* AuCu3-type Pt$_3$Y: DFT-r2SCAN atomic volume 17 Å^3/atom [experimental value: volume = 16.84 Å³/atom (diffraction)]
* Al$_3$ZnPa$_2$ [P6$_3$/mmc]: r²SCAN, from the optical spectrum plasma frequency of the conduction electrons 3.06 eV
* SiN2 [Pa-3]: DFT-r2SCAN lattice thermal conductivity along the most conductive direction at 300 K (BTE, r2SCAN) 216.65 W m-1 K-1
* La$_2$NI [P6$_3$/mmc]: DFT-r2SCAN volumetric mass density 6.82 g/cm^3, formation energy with respect to competing phases 19 meV atom⁻¹, E$_{coh}$ per atom 4.95 eV atom⁻¹, density of states at the Fermi level 0.26 per eV per atom
* TaFeMn$_2$O$_6$ [R3]: DFT-r2SCAN atomic volume 11 Å^3/atom
* Ca4In2N [I41/amd]: DFT-r2SCAN formation energy per atom -0.8 eV atom⁻¹
* DyTiO3Cl [C2/m]: DFT-HSE06 static dielectric constant 18
* In$_9$Co$_2$Sr [P6/mmm], (10$\bar{1}$0) facet, spin-unpolarized: DFT-r2SCAN work function φ 3.4 eV
* Zn$_2$Hg$_2$Te$_3$Se [C2]: perturbation theory (r²SCAN) ε$_∞$ used in AMSET 10.1
* SnSc$_2$O [Pnma]: DFT-r2SCAN formation energy per atom -1.9 eV atom⁻¹
* YPb$_2$SbO$_6$ [Fm$\bar{3}$m]: DFT-HSE06 calculated E$_g$ (direct) 3.61 eV
* anti-ThCr2Si2-type Er2BiO2 [I4/mmm]: DFT-r2SCAN volumetric mass density 9.82 g/cm^3, formation energy with respect to competing phases -73 meV atom⁻¹, density of states at the Fermi level 0.11 per eV per atom
* reidite (zirconium silicate) [I4$_1$/a]: DFT-r2SCAN aa component of the lattice thermal conductivity tensor at 300 K (BTE with r2SCAN force constants) 18.24 W m-1 K-1, phonon thermal conductivity along b at 300 K from r²SCAN Boltzmann transport calculations 18.24 W m-1 K-1, phonon thermal conductivity along the c axis at 300 K from r2SCAN Boltzmann transport calculations 12.13 W m-1 K-1, Λ at κ$_{cum}$/κ$_L$ = 0.5 (r2SCAN phonon BTE, 300 K) 53.3 nm, isotope-pure κ$_{ph}$ at T = 300 K, averaged over directions (BTE, r2SCAN) 16.52 W m-1 K-1, 4-phonon to total scattering rate ratio for heat-carrying modes (phonon BTE, r2SCAN, 300 K) 1.9 % [experimental value: ZrSiO4 (zircon, I41/amd): thermal conductivity = 0.0401 W/(cm K) (single crystal, in the basal plane, 318.7 K, natural crystal with some impurity), thermal conductivity = 4.05 W/(m K) (single crystal, along c, 311 K, natural mineral, high vacuum apparatus)]
* VAl$_2$O$_5$ [C2/c]: r²SCAN+U formation energy per atom -3.0 eV atom⁻¹
* BiPr$_2$N [P4/nmm]: Meep, on r²SCAN+rVV10 wire-grid extinction ratio (ER) at λ = 365 nm 27.3 dB, optical transmission through the wire-grid polarizer (WGP) at 365 nm 66 %
* α-sodium aluminate: Boltzmann equation in r²SCAN off-diagonal share of the lattice thermal conductivity at 300 K from r2SCAN Boltzmann transport 1.00 %, ratio of maximum to minimum directional lattice thermal conductivity at 300 K from the Boltzmann transport equation with the r2SCAN functional 2.10, r2SCAN BTE phonon thermal conductivity κ$_{ph}$ in the direction of poorest heat conduction at 300 K 13.27 W m-1 K-1, mean fractional phonon linewidth at T = 300 K from r²SCAN Boltzmann transport calculations 1.10 %, r2SCAN direction-averaged lattice thermal conductivity κ$_L$ at 300 K 22.98 W m-1 K-1
* Mn2Fe3Al4 [I4/mmm], (109) surface: DFT-r2SCAN surface energy 1.5 J/m^2
* CaNi4O6 [Cmcm]: DFT-r2SCAN max. atomic moment 1.57 μB, spontaneous magnetization 0.00 T, absolute spin polarisation at the Fermi level 0.00 %, energy gain of the FM state over the most stable alternative spin configuration -28 meV per magnetic atom
* ZnMg$_3$Te$_4$ [P$\bar{4}$3m]: strained cells' stresses (r²SCAN+rVV10) P-wave modulus M as provided to AMSET 62 GPa
* CrAgF$_4$ [P2$_1$/c]: DFT-r2SCAN atomic volume 13 Å^3/atom
* Sr$_2$MgB$_2$O$_6$ [C2/m]: BSE on r²SCAN linear dichroism in O K-edge XAS 4.25 Mb, redshift of the first oxygen K-edge peak from the conduction band onset by the Bethe-Salpeter equation 2.0 eV
* K$_2$AlF$_5$ (potassium pentafluoroaluminate) [P4/mmm]: DFT-HSE06 calculated VBM–CBM gap 8.7 eV
* triclinic copper tungstate [P$\bar{1}$]: Boltzmann equation in r²SCAN+U (remark: without scattering by spins) κ$_{lat}$ anisotropy ratio (max/min) at 300 K from BTE calculations using r2SCAN with a Hubbard U correction 3.20, minimum over directions of the lattice thermal conductivity κ$_l$ at 300 K from Boltzmann transport using r2SCAN with a Hubbard U correction 2.92 W m-1 K-1, directionally averaged κ$_L$ at 300 K (BTE, r2SCAN+U) 6.44 W m-1 K-1, mean phonon thermal conductivity κ$_{ph}$ at 300 K and 20 nm grain size calculated using r2SCAN with a Hubbard U correction 3.06 W m-1 K-1
* KVO3 [Pbcm]: DFT-r2SCAN atomic volume 16 Å^3/atom [experimental value: volume = 15.87 Å³/atom (diffraction)]
* AlCo$_3$Fe$_2$ [Cmmm]: phonons alone in PBEsol, with the spins held in order, at 300 K electron MFP for e-ph scattering ℓ$_e$-ph(300 K) 26.7 nm, phonon-limited electrical resistivity at 300 K 5.53 μΩ-cm
* BePbGeO$_4$ [Cm]: DFT-r2SCAN incompressibility 82 GPa
* GaCuCl$_4$ [P$\bar{4}$2c]: DFT-r2SCAN atomic volume 25 Å^3/atom [experimental value: volume = 24.90 Å³/atom (288 K, diffraction)]
* MoTeS [P$\bar{3}$m1]: r²SCAN+D4 formation energy per atom -0.6 eV atom⁻¹
* Al$_7$BN$_8$ [Cm]: an optimally tuned hybrid (PBE-based) tuned amount of Fock exchange in the short range 28.1 %, mean-square spread of the Wannier orbital chosen for optimal tuning 1.31 Å²
* wurtzite-stannite HgCu$_2$SiS$_4$: DFT-HSE06 thermal-conductivity-weighted median phonon mean free path at 300 K from HSE06 BTE calculations 109.8 nm, HSE06-BTE average κ$_{lat}$ at 300 K with no isotope scattering 1.81 W m-1 K-1, relative weight of the four-phonon channel in the scattering of phonons that carry heat, from HSE06-based Boltzmann transport at 300 K 22.2 %
* CdPdLa [P$\bar{6}$2m]: DFT-r2SCAN E$_p$,mid/E$_p$,max of the three principal plasma energies 0.73, solar absorptance of a flat surface 40 %, visible light transmittance of a film 10 nm thick 37 %, LSPR quality factor −ε′/ε″ (λ = 633 nm) 0.51, R at 633 nm 62 %, difference in %R between polarizations (λ = 633 nm) 1 points
* Cu$_3$NaF$_7$ [C2/c]: r²SCAN+U net magnetization 0.0 μB per atom